First-principles data

TaVC (P3m1, No. 156)
functional: r2SCAN meta-GGA
electronic density of states near the Fermi level (within about 0.2 eV): 0.328 states/eV per atom
mean Fermi velocity ⟨vF⟩: 2.920 10⁵ m/s

tetragonal NaTaO₃ (P4/mbm, No. 127)
functional: HSE06 hybrid DFT
calculated energy gap: 3.7 eV
measured: NaTaO3 (orthorhombic, Pnma): band gap 4.1 eV (direct)

AlGa₂N₃ (Imm2, No. 44)
functional: PBE+D3(BJ)
calculated minimum direct energy gap: 2.467 eV
measured: AlGa2N3 (alloy, P63mc): band gap 4.09 eV (film, photoluminescence peak)

sanmartinite (ZnWO₄), (0 0 1) slab, 10.0-Å-thick slab
functional: DFT (PBEsol)
remark: doubtful: it includes the strain energy of another functional's geometry
γ_surf: 1.2 J/m2

(0001)-oriented alpha-quartz GeO₂ surface (P3₂21, No. 154), 5.7-Å-thick slab
functional: PBE+D3
IP: 8.1 eV

(112̄0)-oriented wurtzite CdTe surface, 9.2-Å-thick slab
functional: DFT (PBEsol)
IP: 5.4 eV
measured: CdTe (F-43m): ionisation energy 5.7 eV

GaAl₃As₂SbP (Pm, No. 6)
functional: HSE06 hybrid DFT
calculated energy gap: 1.3 eV

MoCrS₂Se₂ (P3m1, No. 156)
functional: MACE-MPA-0+D3(BJ) (machine-learned potential)
Hill shear modulus: 19.88 GPa
modulus of elasticity (Hill average): 52.57 GPa
C11: 185.2 GPa
C12: 51.53 GPa
C13: 15.25 GPa
C33: 39.38 GPa

Zn₂STe (P4̄m2, No. 115)
functional: PET-OMAD-S (machine-learned potential)
mean atomic volume: 23 Å³/atom

nisbite (NiSb₂), (0 1 0) slab, 9.4-Å-thick slab
functional: PET-OMat-S (machine-learned potential)
γ_surf: 0.7 J/m2

BaSc₂B₂O₇ (R32, No. 155)
functional: DFT (PBE)
average electronic part of the relative permittivity: 2.766
isotropically averaged refractive index n(λ → ∞): 1.663
birefringence (ne − no): -0.008

Hf₃ZrSn₄S₁₆ (P2/m, No. 10)
functional: r2SCAN meta-GGA
mean atomic volume: 24 Å³/atom